Within r²SCAN+D3(BJ), Sn3ZrS8 [No. 8] is found to have a volume of 23.1 Å³ per atom.

AlB2-type TaB2 [No. 191] was studied in HSE06, where its volume equals 9.1 Å³ per atom. Experimentally, it has a volume of 8.93 Å³/atom (diffraction).

RhZnTi4 [No. 129] (+0.75% uniaxial strain along [110]) was studied in PBEsol, where its volume equals 15.3 Å³ per atom.

Sn2Hg2S3Te [No. 99] was studied in r²SCAN, where its volume equals 25.2 Å³ per atom.

Gd3Si7 [No. 65] was studied in MACE-MPA-0 (machine-learned potential), where its volume equals 19.2 Å³ per atom.

Within r²SCAN, Sn7Si2C3 [No. 156] is found to have a volume of 21.7 Å³ per atom.

Within optB88-vdW, SnTe2 [No. 186] (remark: doubtful: it relaxed to a cell whose proportions differ from the given one's by over 8%) is found to have a volume of 32.9 Å³ per atom.

Ga7Ti [No. 225] (+0.5% biaxial strain in the (001) plane) was studied in MACE-MPA-0 (machine-learned potential), where its volume equals 17.1 Å³ per atom.

Within HSE12s, MnFePtCo [Imm2] (-3.6% uniaxial strain along [100]) (remark: doubtful: it relaxed to a cell whose proportions differ from the given one's by over 8%) is found to have a volume of 14.6 Å³ per atom.

B19 AuTi [No. 51] (+0.75% uniaxial strain along [010]) was studied in r²SCAN, where its volume equals 17.0 Å³ per atom. Measurements on unstrained AuTi (Pm-3m) find a volume of 17.23 Å³/atom (diffraction).

Sr3MoO6 [C2/m] (-2.25% uniaxial strain along [010]) was studied in HSE06, where its volume equals 14.6 Å³ per atom.

NiTiSi2 [No. 31] was studied in BEEF-vdW, where its volume equals 13.1 Å³ per atom.

Within HSE06, PtLa4O8 [No. 65] (at 6 GPa) is found to have a volume of 13.8 Å³ per atom.

cubic VCaO3 [No. 221] was studied in PET-OMat-S (machine-learned potential), where its volume equals 11.4 Å³ per atom.

Si5Ge3C2 [No. 8] (at 6 GPa) was studied in PET-MAD-S 1.6 (machine-learned potential), where its volume equals 15.6 Å³ per atom.

Within N12, NiAlPt [No. 156] is found to have a volume of 13.3 Å³ per atom.

MnTiAs [No. 189] (spins up-up-down) was studied in AM05, where its volume equals 13.4 Å³ per atom.

ZrNAt [No. 59] was studied in HSE06+D3(BJ), where its volume equals 23.9 Å³ per atom.

Si4Ge3Sn [No. 25] (+4.5% biaxial strain in the (010) plane) was studied in SevenNet-l3i5 (machine-learned potential), where its volume equals 24.6 Å³ per atom.

Within r²SCAN, Pt2ZnSi2 [C2/m] is found to have a volume of 16.1 Å³ per atom.

Within r²SCAN+D3(BJ), HP1-SiS2 [No. 14] (-1.2% uniaxial strain along [001]) is found to have a volume of 22.6 Å³ per atom. As measured, unstrained SiS2 (I-42d) has a volume of 21.34 Å³/atom (diffraction).

C8H12Cl4N4O2V2 [No. 2] (at 0.5 GPa) was studied in PET-OMat-S+D3(BJ) (machine-learned potential), where its volume equals 12.5 Å³ per atom. Measurements on C8H12Cl4N4O2V2 (P-1) at ambient pressure find a volume of 13.76 Å³/atom (120 K, diffraction).

Li2CrBr4 [C2/m] was studied in HSE06, where its volume equals 24.1 Å³ per atom.

Ru7V [No. 225] was studied in HSE06, where its volume equals 13.2 Å³ per atom.